Computed values

Formula, Space group, Case, Theory, Remark, Result, measured
Al3 P2 Sb1, P3m1, "arsenic on the phosphorus site (AsP) (site 1 of 2), 1 in 18", DFT-LDA, -, theoretical widest gap near the Fermi level 0.288 eV; theoretical gap between filled and empty levels 0.288 eV, -
ordered Cd0.875Zn0.125S0.25Se0.75, Pm, "chlorine on the sulfur site (ClS) (next to 3 Cd and 1 Zn), 1 in 4", GGA-PBEsol, -, theoretical widest gap near the Fermi level 0.501 eV; theoretical gap between filled and empty levels 0.000 eV, -
ordered Ga0.375Al0.625P0.875As0.125, R3m, -, r²SCAN, -, theoretical widest gap near the Fermi level 1.777 eV; theoretical gap between filled and empty levels 1.777 eV, -
Ge1 Te4 Zn2, I-42m, -, r2SCAN50, -, theoretical widest gap near the Fermi level 3.515 eV; theoretical gap between filled and empty levels 3.515 eV, -
As4 Ga4 In3 P3, R3m, "neutral antisite indium on the gallium sublattice (InGa) (site 4 of 4), 42-atom cell", r2SCANh, -, theoretical widest gap near the Fermi level 0.801 eV; theoretical gap between filled and empty levels 0.801 eV, -
ordered MgSiP1.5As0.5, C2, "tellurium on the arsenic site (TeAs), 1 in 8", HSE, -, theoretical widest gap near the Fermi level 1.838 eV; theoretical gap between filled and empty levels 0.000 eV, -
ordered Cd0.25Zn0.75Se, Pmm2, "neutral zinc-site vacancy (VZn) (site 1 of 2), 32-atom cell", HSE, "doubtful: a hybrid seldom loses a moment, so this one has probably kept a false state from its start", theoretical widest gap near the Fermi level 2.003 eV; theoretical gap between filled and empty levels 0.000 eV; net spin moment of the cell 0.000 μB; largest spin moment on one atom 0.000 μB, "Cd0.25Zn0.75Se (alloy, F-43m): band gap 2.46 eV (film, 15 K, photoluminescence)"
Ga5 N2 P3, Cm, "neutral gallium-site vacancy (VGa) (site 4 of 5), 30-atom cell", HSEsol, "doubtful: the moment doesn't fit the electron count, so bands are partly filled on this k-mesh", theoretical widest gap near the Fermi level 0.396 eV; theoretical gap between filled and empty levels 0.000 eV; net spin moment of the cell 2 μB; largest spin moment on one atom 0.586 μB, -
ordered In0.25Ga0.75P0.25As0.75, Pmm2, -, SCAN+rVV10, -, theoretical widest gap near the Fermi level 0.661 eV; theoretical gap between filled and empty levels 0.661 eV, -
C5 Ge1 Si4 Sn2, P2, "neutral antisite carbon on the germanium sublattice (CGe), 48-atom cell", DFT-LDA, -, theoretical widest gap near the Fermi level 0.624 eV; theoretical gap between filled and empty levels 0.624 eV, -
O1 S2 Y2, P2_1/c, -, HSE, -, theoretical widest gap near the Fermi level 3.612 eV; theoretical gap between filled and empty levels 3.612 eV, -
Ba6 Hf1 O8, Fm-3m, "neutral oxygen self-interstitial (O_i), 30-atom cell", GW (G0W0@HSE06), -, theoretical widest gap near the Fermi level 4.195 eV; theoretical gap between filled and empty levels 4.195 eV, -
Ac2 Mn1 O2 Se2, P-1, -, GGA-PBEsol, -, theoretical widest gap near the Fermi level 0.869 eV; theoretical gap between filled and empty levels 0.869 eV, -
LiZn2GaS4, I-42m, "Cd substituting for Zn, 1 in 8", DFT-LDA, -, theoretical widest gap near the Fermi level 2.257 eV; theoretical gap between filled and empty levels 2.257 eV, -
TlCdSbCl6, P312, "neutral Cl vacancy, 27-atom cell", DSH, doubtful, theoretical widest gap near the Fermi level 2.951 eV, -
chalcopyrite copper gallium telluride, -, "silver on the copper site (AgCu), 10% Ag", r²SCAN, -, theoretical widest gap near the Fermi level 0.704 eV; theoretical gap between filled and empty levels 0.704 eV, "undoped CuGaTe2 (chalcopyrite, I-42d): band gap 1.23 eV"
Hg3Zn5SSe7, Pm, "neutral S interstitial, 32-atom cell", HSEsol, -, theoretical widest gap near the Fermi level 1.167 eV; theoretical gap between filled and empty levels 1.167 eV, -
F2 Mg1 Mn1 O8 P2 V1, P-1, -, vdW-DF-cx, -, theoretical widest gap near the Fermi level 0.568 eV; theoretical gap between filled and empty levels 0.000 eV, -
Al1 Rb1 S2, C2, "zinc on the aluminum site (ZnAl) (site 1 of 2), 12.5% Zn", revPBE0, -, theoretical widest gap near the Fermi level 4.102 eV; net spin moment of the cell 1 μB; largest spin moment on one atom 0.164 μB, -
Cd2 Ga1 Li1 S4, I-42m, "neutral cadmium-site vacancy (VCd), 32-atom cell", HSE, -, theoretical widest gap near the Fermi level 2.324 eV; theoretical gap between filled and empty levels 0.000 eV; net spin moment of the cell 2 μB; largest spin moment on one atom 0.289 μB, -
Sr3Al2MoO9, P-3m1, "neutral Sr vacancy (site 2 of 2), 45-atom cell", GGA-PBEsol, -, theoretical widest gap near the Fermi level 1.620 eV; theoretical gap between filled and empty levels 0.000 eV, -
Li2PbSnS2Se2, C2, "Sb substituting for S, 1 in 8", r²SCAN, -, theoretical widest gap near the Fermi level 0.535 eV; theoretical gap between filled and empty levels 0.535 eV, -
ordered Ga0.25Al0.75P0.5Sb0.5, Cm, "selenium on the phosphorus site (SeP) (next to 2 Al and 2 Ga), 1 in 12", r²SCAN, -, theoretical widest gap near the Fermi level 0.801 eV; theoretical gap between filled and empty levels 0.000 eV, -
Cu2 Fr1 Rb1 Te2, Cm, -, r2SCAN+rVV10, -, theoretical widest gap near the Fermi level 0.672 eV; theoretical gap between filled and empty levels 0.672 eV, -